DFT results

According to DFT (r2SCAN), TlHgCl3 (space group Pnma) has a calculated band gap of 3.0 eV. In the lab, it shows a band gap of 2.74 eV (single crystal, 292 K, optical absorption edge).

At the GW (G₀W₀@r2SCAN) level, SrSnS2 (010) (space group P2_1/m) (4.1 Å film) shows a calculated band gap of 3.9 eV.

At the hybrid DFT (HSE06) level, the (101) surface of Hf5RhSb2 (space group I4/mcm) (4.9 Å film) shows a calculated band gap of 0.0 eV.

According to hybrid DFT (HSE06), Ge4SSe3 (space group Cmc2_1) has a calculated band gap of 1.3 eV. In experiments on GeS0.25Se0.75 (alloy, Pnma), the band gap is 1.27 eV (nanostructure, diffuse reflectance).

According to GW (G₀W₀@PBEsol), the (010) surface of NaLiTe (space group Pnma) (4.6 Å film) has a calculated band gap of 3.9 eV.

At the HISS level, Nb5Co4Ru2Pt (space group Imm2) shows a calculated band gap of 0.0 eV.

At the GW (G₀W₀@HSE06) level, Cd6MgZnS8 (space group Pm) shows a calculated band gap of 2.7 eV.

According to hybrid DFT (HSE06), BaGa2Ge2 (110) (space group Cmcm) (12.2 Å film) has a calculated band gap of 0.0 eV.

At the r2SCAN+SOC level, La3ZnAl3Si2 (10-10) (space group P-62m) (12.5 Å film) shows a calculated band gap of 0.0 eV.

According to hybrid DFT (HSE06), BaCuZn2 (space group R-3m) has a calculated band gap of 0.0 eV.

According to HSEsol, rock-salt cadmium oxide (remark: doubtful) has a calculated band gap of 0.9 eV. Measurements on it find an optical gap of 2.3 eV.

At the optB88-vdW level, MgHfBi (100) (space group P4/nmm) (10.8 Å film) shows a calculated band gap of 0.0 eV.

According to hybrid DFT (HSE06), Au2SiTe4 (space group I-42m) has a calculated band gap of 0.0 eV.

At the hybrid DFT (HSE06) level, BaTeO4 (space group P21/c) shows a calculated band gap of 4.3 eV.

According to DFT (r2SCAN), B1 aluminum nitride has a calculated band gap of 5.6 eV. Measurements on AlN (2H, P63mc) find a band gap of 6.2 eV (300 K).

At the MS-PBEl level, PtPdV6Si3Ge (space group Pm) shows a calculated band gap of 0.0 eV.